Calculated properties

We ran r²SCAN on rhombohedral ordered Hg0.5Zn0.5Se (R3m) and found that its volume is 26 Å³ per atom.
We ran r²SCAN on orthorhombic WO3 (Pbcn) (uniaxial [001] strain of +2.4%) and found that its volume is 14 Å³ per atom. Experiment gives unstrained WO3 (P21/c) a volume of 13.24 Å³/atom (diffraction).
When tetragonal Fe5Ga2Ge (I4/mmm) is calculated with MACE-MPA-0 (machine-learned potential), the volume is 12 Å³ per atom.
When orthorhombic Ag3PS4 (Pmn2_1) is calculated with GGA-PBEsol, the volume is 21 Å³ per atom. In the lab, it shows a volume of 21.32 Å³/atom (diffraction).
We ran PET-OMAD-S (machine-learned potential) on tetragonal SrO2 (I4/mmm) (P = 12 GPa) and found that its volume is 12 Å³ per atom. In experiments on SrO2 (I4/mmm) at ambient pressure, the volume is 13.76 Å³/atom (diffraction).
We ran PET-OMat-S+D3(BJ) (machine-learned potential) on monoclinic C6H2F4 (P2_1/c) (P = 6 GPa) and found that its volume is 9 Å³ per atom. Measurements on C6H2F4 (P21/c) at ambient pressure find a volume of 11.81 Å³/atom (173 K, diffraction).
When monoclinic ordered GaI0.5Br0.5 (C2/m) is calculated with rev-vdW-DF2, the volume is 35 Å³ per atom.
We ran r²SCAN on tetragonal Sc3IrZn2 (I4/mmm) (+2% biaxial strain parallel to (001)) and found that its volume is 18 Å³ per atom.